compound & symmetry & system & method & remark & result & measured \\
\hline
r-BN & R3m, no. 160 & at p = 4.5 GPa & LDA & - & volume per atom 7.8 Å3/atom & BN (F-43m) at ambient pressure: volume 5.91 Å³/atom (diffraction) \\
MgLa$_{2}$SiO$_{6}$ & I4/m, no. 87 & under biaxial strain of +2.4% in the (001) plane & r²SCAN+D3(BJ)-ATM & - & direction-averaged optical dielectric constant 4.361; orientationally averaged refractive index in the long-wavelength limit 2.088; refractive index difference n$_{e}$ − n$_{o}$ 0.019 & - \\
SrCaAg$_{3}$In & Cm, no. 8 & - & r²SCAN & - & D(E) averaged from about 0.4 eV below to about 0.4 eV above E$_{F}$ 0.508 states/eV per atom; maximum zone-centre vibrational frequency of the computational cell 162.1 1/cm; energy relative to the composition-weighted average of Sr$_{2}$Ag$_{3}$In and Ca$_{2}$Ag$_{3}$In in their Cm forms 5.006 meV/atom & - \\
AlNb2W3 & P4/mmm & - & HISS & without LO-TO splitting & top zone-centre optical mode 352 1/cm & - \\
HfTiRu$_{2}$ & Fm$\bar{3}$m, no. 225 & (001) plane strained biaxially by +2.4%, remaining dimensions unchanged & LDA & - & D(E) averaged from about 0.2 eV below to about 0.2 eV above E$_{F}$ 0.243 states/eV per atom & - \\
MnMoS$_{4}$ & P2/m, no. 10 & - & rev-vdW-DF2+SOC & - & D(E) averaged from about 0.4 eV below to about 0.4 eV above E$_{F}$ 0.649 states/eV per atom; largest atomic spin magnetic moment 2.751 μ_B; magnitude of the largest atomic orbital magnetic moment 0.005 μ_B & - \\
TiNbAlC & P6$_{3}$mc, no. 186 & - & rev-vdW-DF2 & doubtful: it includes the strain energy of another functional's geometry & energy difference ΔE with respect to the P$\bar{6}$m2 phase 1.97 meV/atom & - \\
trigonal Hg4SSeTe2 & No. 156 & - & PET-MAD-S 1.6 (machine-learned potential) & - & incompressibility 42 GPa & - \\
Pb4Sn2SeSTe4 & Cm & - & LDA & doubtful: the gap is so narrow that the bands may be inverted & harmonic mean of the directional hole effective masses 0.073 m0 & - \\
L12 NbRh$_{3}$ & - & under biaxial strain of -3% in the (110) plane & HSE12 & - & D(E) averaged from about 0.2 eV below to about 0.2 eV above E$_{F}$ 0.308 states/eV per atom; average v$_{F}$ 7.726 10⁵ m/s; strain energy per atom 52.96 meV/atom; average in-plane stress (tensile positive) -20.54 GPa & - \\
Ca2Sb & P4/nmm & - & r²SCAN & - & product of resistivity and electron mean free path along the c direction 66.46 10⁻¹⁶ Ω m² & - \\
TaPtSi & P63mc & - & LDA (VWN) & - & D(E) averaged from about 0.2 eV below to about 0.2 eV above E$_{F}$ 0.645 states/eV per atom & - \\
YbPdAg$_{4}$ & F$\bar{4}$3m, no. 216 & cell parameters taken from YbPdCu$_{4}$ & HSE & doubtful & D(E) averaged from about 0.2 eV below to about 0.2 eV above E$_{F}$ 0.187 states/eV per atom & - \\
LiLaCoAl$_{2}$ & P4/mmm, no. 123 & - & GGA-PBEsol & - & ΔH$_{f}$ -0.26 eV/atom & - \\
In$_{5}$GaP$_{4}$Sb$_{2}$ & C222, no. 21 & [010] axis strained by +1%, remaining dimensions unchanged & SG4 & without LO-TO splitting & top zone-centre optical mode 319 1/cm & - \\
Zr$_{4}$Te$_{7}$Se & P3m1, no. 156 & - & r²SCAN+rVV10 & doubtful: it includes the strain energy of another functional's geometry & energy relative to the composition-weighted average of ZrTe$_{2}$ and ZrSe$_{2}$ in their P$\bar{3}$m1 forms 4.558 meV/atom & - \\
Cu$_{6}$Zn$_{2}$N & Fm$\bar{3}$m, no. 225 & - & rev-vdW-DF2 & - & ΔH$_{f}$ 0.13 eV/atom & - \\
Rb$_{2}$I$_{2}$BrCl & Cm, no. 8 & [001]–[010] shear strain: +3.38% & GGA-PBEsol & - & calculated direct band gap 2.048 eV & - \\
La$_{2}$Co$_{3}$AgSi$_{4}$ & C222, no. 21 & - & r²SCAN & doubtful: the cell and its end members may not have kept one structure & energy relative to the composition-weighted average of LaAg$_{2}$Si$_{2}$ and LaCo$_{2}$Si$_{2}$ in their I4/mmm forms 42.48 meV/atom & - \\
LuLaC$_{2}$ & R$\bar{3}$m, no. 166 & - & SevenNet-l3i5 (machine-learned potential) & - & elastic stiffness constant C$_{44}$ 46.78 GPa; Poisson's ratio (Voigt–Reuss–Hill average) 0.338; polycrystalline longitudinal elastic wave velocity v$_{l}$ 4.937 km s⁻¹; transverse acoustic velocity v$_{T}$ in polycrystalline form 2.440 km s⁻¹; θ$_{D}$ from elastic constants 314.3 K & - \\
TeAsI & P3m1, no. 156 & - & r²SCAN+D3(BJ) & - & ΔH$_{f}$ -0.24 eV/atom & - \\
ScSnTe & P4/nmm, no. 129 & at p = 4 GPa & r²SCAN & - & a-axis length 4.026 Å; cell length c 8.845 Å; calculated density 6.747 g/cc; mean nearest-neighbour distance 2.934 Å; shortest Sc–neighbor distance in the first coordination shell 2.977 Å; distance from scandium to the furthest atom in its first coordination sphere 3.174 Å & - \\
Ge$_{3}$Pb$_{3}$C$_{2}$ & R3m, no. 160 & - & MACE-MPA-0 (machine-learned potential) & without LO-TO splitting & top zone-centre optical mode 542 1/cm & - \\
Bi$_{4}$As$_{2}$TeSe$_{3}$ & Cm, no. 8 & - & GGA-PBEsol & - & volume per atom 27.7 Å3/atom & - \\
Cd$_{4}$SiGeO$_{8}$ & F$\bar{4}$3m, no. 216 & cell parameters taken from Zn$_{4}$SiGeO$_{8}$ & GGA-PBEsol & - & calculated direct band gap 2.027 eV & - \\
rock salt InN & Fm$\bar{3}$m, no. 225 & - & GGA-PBEsol & doubtful: the gap is so narrow that the bands may be crossed or inverted & calculated direct band gap 0.950 eV & InN (wurtzite, P63mc): band gap 0.7 eV (298 K, approximate) \\
In$_{3}$GaSeS$_{3}$ & Pm, no. 6 & - & PET-OMat-S (machine-learned potential) & - & lowest zone-center optical phonon frequency (negative if imaginary) 41.50 1/cm & - \\
Ba$_{3}$SiO & Imma, no. 74 & - & r²SCAN & - & ΔH$_{f}$ -1.40 eV/atom & - \\
MgIn$_{2}$GeO$_{6}$ & R$\bar{3}$, no. 148 & cell parameters taken from MgLa$_{2}$GeO$_{6}$ & BLYP & - & calculated band-gap energy 1.62 eV & - \\
orthorhombic Al3GaInP5 & No. 44 & - & r²SCAN & without LO-TO splitting & top zone-centre optical mode 470 1/cm & - \\
KLi$_{2}$P & R3m, no. 160 & - & r²SCAN & - & calculated band-gap energy 0.74 eV & - \\
NaAl$_{2}$S$_{3}$I & Cm, no. 8 & - & r²SCAN & doubtful & conduction-band effective mass 0.42 m0 & - \\